Calculated properties

As measured, B2O3 (amorphous) has an optical gap of 7.2 eV. We ran HSE on B2O3 [I-43d, #220] and found that its calculated VBM–CBM gap is 7.5 eV.
When Rb4La4Ta6ReSbO28 [Cm] is calculated with r2SCANh, the calculated VBM–CBM gap is 1.7 eV.
We ran r²SCAN on Rh2In3Sb [Fmm2] and found that its calculated VBM–CBM gap is 0.0 eV.
We ran HSE on NaLa(CN2)2 [I422, #97] and found that its calculated VBM–CBM gap is 4.3 eV.
When Sr3PtHfTiO9 [P21/c, #14] is calculated with r²SCAN, the calculated VBM–CBM gap is 2.4 eV.
We ran r2SCAN+D4 on copper hafnium iodide (Cu2HfI6) [P1, #1] and found that its calculated VBM–CBM gap is 1.8 eV.
We ran DD-r2SCANH with spin-orbit coupling on hafnium tin oxide (Hf2Sn3O10) [Cmmm, #65] and found that its calculated VBM–CBM gap is 4.4 eV.
When copper americium oxide (CuAmO2) [R-3m, #166] is calculated with HSE, the calculated VBM–CBM gap is 2.2 eV.
We ran r²SCAN on cobalt platinum silicide (Co3Pt4Si) [Cmmm, #65] and found that its calculated VBM–CBM gap is 0.0 eV.
Experimentally, In0.5Al0.5P (zincblende random alloy, F-43m) has a smallest direct gap of 2.6 eV (film, low-temperature optical absorption). When ordered In0.5Al0.5P [P41212, #92] is calculated with HSE, the calculated VBM–CBM gap is 2.3 eV.
When magnesium aluminum telluride (Mg3AlTe4) [P2/m, #10] (start: r²SCAN) is calculated with GW (G₀W₀@r2SCAN), the calculated VBM–CBM gap is 3.0 eV.
We ran HSE on RbKSi2 [I41/acd] and found that its calculated VBM–CBM gap is 1.8 eV.